Computed values

Sr₇ZrN₆ (space group Pbcn, #60) by HSE06 hybrid DFT -> computed lowest direct bandgap 1.95 eV, computed E_g^SOC 1.94 eV
BaGdSi4N7 (space group P63mc) by HSE06 hybrid DFT -> computed lowest direct bandgap 4.23 eV
RbRhAs₂O₇ (space group P-1, #2) by HSE06 hybrid DFT -> computed lowest direct bandgap 3.38 eV, computed E_g^SOC 3.34 eV
YPTe (space group Pnma, #62) by HSE06 hybrid DFT -> computed lowest direct bandgap 0.16 eV, computed E_g^SOC 0.12 eV, computed minimum direct band gap with spin-orbit coupling 0.12 eV
Y3NbO7 (space group P-1) by HSE06 hybrid DFT -> computed lowest direct bandgap 4.48 eV, computed E_g^SOC 4.46 eV
BaCdSbF (space group P4/nmm) by HSE06 hybrid DFT -> computed lowest direct bandgap 0.87 eV, computed E_g^SOC 0.64 eV, computed minimum direct band gap with spin-orbit coupling 0.64 eV
PbO (space group P2₁2₁2₁, #19) by HSE06 hybrid DFT -> computed lowest direct bandgap 2.95 eV, computed E_g^SOC 2.60 eV, computed minimum direct band gap with spin-orbit coupling 2.75 eV; vs lab value: PbO (P4/nmm): smallest direct gap = 2.84 eV (300 K, optical absorption); PbO (phase not stated): band gap = 2.0 eV (indirect)
TlCuPuSe₃ (space group Cmcm, #63) by HSE06 hybrid DFT -> computed lowest direct bandgap 1.14 eV
C₁₂H₁₂F₁₂ (space group P-1, #2) by HSE06 hybrid DFT -> computed lowest direct bandgap 8.17 eV, computed E_g^SOC 8.08 eV
CdSeO₄·H₂O (space group P2₁/c, #14) by HSE06 hybrid DFT -> computed lowest direct bandgap 4.67 eV, computed E_g^SOC 4.67 eV
UTa₂O₈ (space group C2/m, #12) by r2SCAN meta-GGA -> computed lowest direct bandgap 2.49 eV, computed E_g^SOC 2.20 eV
AgScP₂S₆ (space group P-31c, #163) by HSE06 hybrid DFT -> computed lowest direct bandgap 2.99 eV, computed E_g^SOC 2.95 eV